ThGeO4 (space group I41/a); DFT (LDA); calculated VBM–CBM gap 4.11 eV
ZnTe, (10-10) film, about 11 Å thick; DFT-HSE06; calculated VBM–CBM gap 2.58 eV
3R-MoS₂ (space group R3m, #160); DFT-PBEsol; calculated VBM–CBM gap 0.84 eV
FeCl3, sheet; DFT-PBE (remark: not the ground state); calculated VBM–CBM gap 0.44 eV
HfGeO4 (space group Cmmm); HSE06@PBE; calculated VBM–CBM gap 3.42 eV
PdSe2 (space group Pa-3), (100) surface, 9.3 Å film; DFT-PBEsol; calculated VBM–CBM gap 0.00 eV; vs experiment: PdSe2 (orthorhombic, Pbca): band gap = 0.4 eV (polycrystal, thermal gap, p-type)
tausonite (SrTiO₃); GW (G0W0 from PBE); calculated VBM–CBM gap 3.27 eV; vs experiment: band gap = 3.2 eV (298 K)
Cd1 S2 Zn1 (space group P3m1, #156); PBE0@PBE; calculated VBM–CBM gap 3.20 eV
chalcopyrite ZnGeAs₂(110) surface, 4.1 Å thick; DFT-PBE; calculated VBM–CBM gap 1.01 eV; vs experiment: bulk ZnGeAs2 (chalcopyrite, I-42d): band gap = 1.15 eV (300 K)
As2 Ca1 Ga2(112̄0) surface (space group R3̄m, #166), 8.1 Å thick; DFT-HSE06; calculated VBM–CBM gap 0.74 eV
Mg3P2 (space group Pn-3m), (111) surface, 7.0 Å film; PBE0@PBE; calculated VBM–CBM gap 2.79 eV; vs experiment: bulk Mg3P2 (Ia-3): band gap = 1.6 eV (approximate value)
r-BN (space group R3m, #160), isolated sheet, 3-layer; DFT-r2SCAN; calculated VBM–CBM gap 4.80 eV; vs experiment: BN (R3m): optical gap = 6.15 eV (film, 1 layer, 4 K, deep-UV reflectance contrast)
Al2 N1 P1(112̄0) surface (space group P3m1, #156), 3.5 Å thick; DFT-HSE06; calculated VBM–CBM gap 3.65 eV
Ti1 W2(001) surface (space group Fmmm, #69), 20.0 Å thick; DFT-PBE; calculated VBM–CBM gap 0.00 eV
K1 O3 Ta1 (space group P4mm, #99); DFT-HSE06; calculated VBM–CBM gap 3.58 eV; vs experiment: K1 O3 Ta1 (Pm-3m): band gap = 3.55 eV (295 K, spectroscopic ellipsometry)
LiAlF4 (space group P-43m), (110) surface, 5.9 Å film; HSE06@PBE; calculated VBM–CBM gap 9.10 eV
Mo2 Nb1, (101̄0) surface slab, ~12 Å thick ({211} of the parent cubic lattice); DFT-PBEsol; calculated VBM–CBM gap 0.00 eV
CuPt-ordered GaAlAs₂; HSE06@PBE; calculated VBM–CBM gap 1.61 eV
Pt1 Si1 Ti1(010) surface (space group Pnma, #62), 7.6 Å thick; optB88-vdW; calculated VBM–CBM gap 0.00 eV
Al3 B1 Ga5 N12 Sc3 (space group P31m, #157); DFT (LDA); calculated VBM–CBM gap 2.44 eV
rock-salt YN (space group Fm-3m), (110) surface, 8.6 Å film; DFT-HSE06; calculated VBM–CBM gap 0.74 eV; vs experiment: bulk YN (Fm-3m): band gap = 1.5 eV
LaRu2P2 (space group I4/mmm), (101) surface, 11.4 Å film; DFT-PBEsol; calculated VBM–CBM gap 0.00 eV; vs experiment: bulk LaRu2P2 (I4/mmm): band gap = 0 eV (a metal, no gap)
AlIn5P5As (space group P1); PBE+D3(BJ); calculated VBM–CBM gap 0.82 eV
PtSeTe (space group P3m1), (11-20) surface, 9.8 Å film; optB88-vdW; calculated VBM–CBM gap 0.00 eV
S1 Te1 W1 (space group P3̄m1, #164), isolated sheet, 3-layer; DFT-PBE; calculated VBM–CBM gap 0.29 eV
In2Al3P5 (space group Imm2); RPBE+D3(BJ); calculated VBM–CBM gap 1.73 eV
Ba1 Cl8 La2 (space group C2/m, #12); AM05; calculated VBM–CBM gap 3.82 eV
zinc-blende GaP(110) surface, 3.9 Å thick; HSE06@PBE; calculated VBM–CBM gap 2.62 eV; vs experiment: bulk GaP (F-43m): band gap = 2.27 eV
spinel CdAl₂S₄; HSE06@PBE; calculated VBM–CBM gap 3.52 eV; vs experiment: CdAl2S4 (I-4): band gap = 3.82 eV (single crystal, 295 K, transmittance and reflectance)
hexagonal antiperovskite Ba₃NSb(112̄0) surface, 15.2 Å thick; DFT-HSE06; calculated VBM–CBM gap 0.60 eV
alpha-quartz SiO₂(0001) surface (space group P3₂21, #154), 9.1 Å thick; HSE06@PBE; calculated VBM–CBM gap 5.64 eV; vs experiment: bulk SiO2 (quartz, P3121): band gap = 9.0 eV (approximate)
C3 Mo1 Nb1 W1(010) surface (space group Amm2, #38), 4.4 Å thick; DFT-PBE; calculated VBM–CBM gap 0.00 eV